Calculated properties

According to rev-vdW-DF2, orthorhombic vanadium(III) oxychloride (VOCl) [Pmmn] has a calculated E_gap of 0.00 eV. Experimentally, VOCl (Pmmn) has a band gap of 2.0 eV.

At the DFT-PBEsol level, cubic PdNi3 [Fm-3m] shows a lattice parameter a of 5.713 Å, a mass density of 10.06 g/cm^3 and an average nearest-neighbor distance of 2.474 Å.

According to PW91, Li2NbSbO6 [R3] (on the lattice of Li2NbBiO6) has a directionally averaged hole effective mass (harmonic mean) of 3.140 m₀.

According to DFT-PBEsol, beta-Ge3N4 [P63/m] has an atomic volume of 12.6 Å³ per atom.

At the rigid-ion Morse (force field) level, NiZn2O3 [Cm] (remark: not the ground state) shows a Debye temperature Θ_D from the average sound velocity of 378.6 K.

According to DFT-PBEsol, trigonal CdZn2S2Se [P3m1] (remark: doubtful) has an ε_∞ (isotropic average) of 6.676 and an orientationally averaged refractive index in the long-wavelength limit of 2.584.

According to PET-OMat-S (machine-learned potential), orthorhombic ordered Ga0.5Al0.5Sb0.25P0.25As0.5 [Aem2] has a bulk elastic modulus of 61 GPa.

At the PBE+D3(BJ) level, monoclinic HfPtS2Se2 [P2/m] shows an E_f of -0.89 eV atom⁻¹.

According to MACE-MPA-0 (machine-learned potential), monoclinic Ni3Sn2Sb2 [Cm] (under biaxial strain of +3% in the (001) plane) has an atomic volume of 19.2 Å³ per atom.

At the DFT-PBEsol level, hexagonal ordered Hf0.25Zr0.75 [P63/mmc] (under biaxial strain of -0.8% in the (0001) plane) shows an atomic volume of 22.0 Å³ per atom.

At the PET-OMat-S (machine-learned potential) level, trigonal CoCuSnBi [P3m1] shows an E_f of 0.08 eV atom⁻¹.

At the DFT-PBE level, trigonal CdMn3Se4 [P3m1] (under biaxial strain of +2.4% in the (0001) plane) shows a net spin moment of 1.88 Bohr magnetons per atom.

At the DFT-PBE level, orthorhombic manganese(II) sulfide (MnS) [Cmc21] (under uniaxial strain of -0.75% in the [100] direction) shows a lattice parameter a of 3.872 Å, a length of lattice vector b of 6.653 Å, a c-axis length of 6.414 Å, a mass density of 3.498 g/cm^3, an average nearest-neighbor distance of 2.367 Å and a distance from sulfur to the closest atom in its first coordination shell of 2.367 Å. In the lab, unstrained MnS (cubic, Fm-3m) shows a density of 3.99 g/cm³ (theoretical density).

At the SevenNet-0 (machine-learned potential) level, monoclinic ordered Sn0.25Si0.75O2 [C2] shows a shear modulus (VRH average) of 24.57 GPa and a VRH-averaged elastic modulus E of 43.54 GPa.

At the DFT-r2SCAN level, orthorhombic ordered W0.5Mo0.5O3 [Cmcm] (Cmcm-ordered, unlike-pair fraction 100%) (remark: doubtful: it includes the strain energy of another functional's geometry) shows a ΔE vs. Pmm2 order of 2.211 meV/atom.

According to DFT-PBE, wurtzite aluminum antimonide [P63mc] has a mass density of 4.083 g/cm^3, an average nearest-neighbor distance of 2.696 Å, a lattice parameter a of 4.394 Å, a c-axis length of 7.234 Å and an average Sb-site bond length (4 nearest neighbors) of 2.698 Å. Experiment gives AlSb (cubic, F-43m) a density of 4.26 g/cm³ (298 K).

At the DFT-PBEsol level, Nb5Si3 [I4/mcm] (+3% biaxial strain in the (001) plane) shows a N(E) within ~0.4 eV of E_F of 0.462 states/eV per atom, an elastic strain energy of 34.31 meV/atom and a mean biaxial stress (tension positive) of 11.12 GPa.

According to DFT (LDA), corundum-type gallium(III) oxide (under uniaxial strain of +1% in the [0001] direction) has an electron effective mass of 0.22 m₀. Measurements on Ga2O3 (alpha (corundum, rhombohedral), R-3c) find an electron mass of 0.297 m_e (film, in the basal plane, infrared ellipsometry).

At the DFT (LDA) level, cubic TaFeSb [F-43m] (fixed VFeSb cell) shows a minimum optical phonon frequency ω_min at the Γ point (imaginary modes negative) of 219.1 cm-1.

At the DFT-PBEsol level, a 2D sheet of iron(II) iodide (FeI2) shows an E_f of -0.25 eV atom⁻¹.

According to DFT (LDA), trigonal Ga2PI [P3m1] (remark: doubtful) has a N(E) within ~0.4 eV of E_F of 0.040 states/eV per atom.

According to Vashishta (force field), hexagonal silica (SiO2) [P6422] (under biaxial strain of -0.8% in the (0001) plane) has an atomic volume of 13.2 Å³ per atom. In experiments on unstrained SiO2 (P6222), the volume is 13.23 Å³/atom (diffraction).

According to DFT (LDA), cubic indium bismuthide (InBi) [F-43m] (remark: doubtful: it includes the strain energy of another functional's geometry) has a relative energy vs. the Immm polymorph of 32.46 meV/atom.

According to DFT-PBEsol, PbLaAlO4 [I4mm] has a directionally averaged hole effective mass (harmonic mean) of 0.626 m₀, a shear modulus (VRH average) of 62.09 GPa, a VRH-averaged elastic modulus E of 164.6 GPa, an elastic stiffness c11 of 251.2 GPa and an elastic stiffness c12 of 104.0 GPa.